DFT results

Zr2ZnAl [No. 47] by DFT-HSE06 => calculated energy gap 0.0 eV
TiMoGe2Si2 [Amm2], -2% uniaxial strain along [001] by PBEsol+DMFT => calculated energy gap 0.0 eV
K4Cu4SeS3 [No. 44] by r²SCAN0 => calculated energy gap 2.3 eV
PCl2Br [No. 1], on the lattice of AsCl2Br by HSE06+D3(BJ) => calculated energy gap 3.7 eV
CaBi [No. 194] by DFT (LDA) => calculated energy gap 0.0 eV
LiLuS2 [P-3m1] by SCAN0 => calculated energy gap 3.9 eV
NiGaO3 [No. 194], +0.5% biaxial strain in the (11-20) plane by DFT-HSE06 (remark: doubtful) => calculated energy gap 1.7 eV
KCdSbBr6 [No. 149] by DFT-r2SCAN => calculated energy gap 3.2 eV
titanium(IV) oxide-II, +2.4% uniaxial strain along [010], other dimensions held by HISS => calculated energy gap 4.9 eV [expt.: TiO2 (Pbcn): band gap 3.18 eV (powder, nanostructure, valence-loss EELS and UV-VIS diffuse reflectance)]
Na4InI5 [No. 71] by vdW-DF3-opt1 => calculated energy gap 2.3 eV
Ba2AgAs [No. 166] by AM05 => calculated energy gap 0.7 eV
zinc tin diphosphide [No. 115], +0.8% biaxial strain in the (001) plane by v2-sregTM => calculated energy gap 0.8 eV [expt.: unstrained ZnSnP2 (chalcopyrite, I-42d): band gap 1.45 eV]
Ga3B2As5 [R3m] by HISS+SOC => calculated energy gap 0.9 eV
Ba3SrCu4Sb4 [No. 12] by DFT-HSE06 (remark: doubtful) => calculated energy gap 0.4 eV
In2Ga2PSb3 [P3m1], +1.6% uniaxial strain along [0001], other dimensions held by WC => calculated energy gap 0.0 eV
Zn2Cd4SeTe5 [No. 156], -3% biaxial strain in the (0001) plane by DFT-HSE06 => calculated energy gap 1.3 eV
KAgB2O4 [No. 8] by DFT-HSE06 => calculated energy gap 4.6 eV
monoclinic tungsten diphosphide, +3% uniaxial strain along [100], other dimensions held by DFT-HSE06 => calculated energy gap 0.0 eV [expt.: unstrained WP2 (Cmc21): band gap 0 eV (a metal, no gap)]
Sb4O2S2TeSe [No. 8] by HSE06+D3(BJ) => calculated energy gap 1.0 eV
CdZn2SSe2 [No. 44], on the lattice of MgZn2SSe2 by DFT-HSE06 => calculated energy gap 2.3 eV
33R-SiC [R3m], +3% biaxial strain in the (0001) plane, other dimensions held by DFT-HSE06 => calculated energy gap 2.7 eV [expt.: unstrained SiC (33R, R3m): band gap 3.0 eV (4.2 K)]
Ti2MoNi [No. 65] by DFT (LDA) => calculated energy gap 0.0 eV
ordered Mg0.75Zn0.25O [No. 25], +3% biaxial strain in the (001) plane by Hartree-Fock => calculated energy gap 12.0 eV
Ca3VO4 [Cmmm] by DFT-HSE06 (remark: not the ground state) => calculated energy gap 2.4 eV
Rb2CdF2I2 [No. 139], -1.5% biaxial strain in the (001) plane, other dimensions held by CAM-B3LYP => calculated energy gap 6.4 eV
PbGe2SSeTe [I4mm], on the lattice of Sn2PbSSeTe by DFT-PBEsol => calculated energy gap 0.7 eV
BaPdInSn2 [I4mm] by DFT-HSE06 => calculated energy gap 0.0 eV
NbMo4 [No. 166] by WC => calculated energy gap 0.0 eV
YScSb [No. 129] by BEEF-vdW => calculated energy gap 0.0 eV
Ga3As2Sb [No. 186], on the lattice of Al3As2Sb by DFT (LDA) => calculated energy gap 0.0 eV
Mg2CdZn3S6 [No. 156] by HSEsol => calculated energy gap 1.6 eV
ScTaB2 [Amm2] by DFT-HSE06 => calculated energy gap 0.0 eV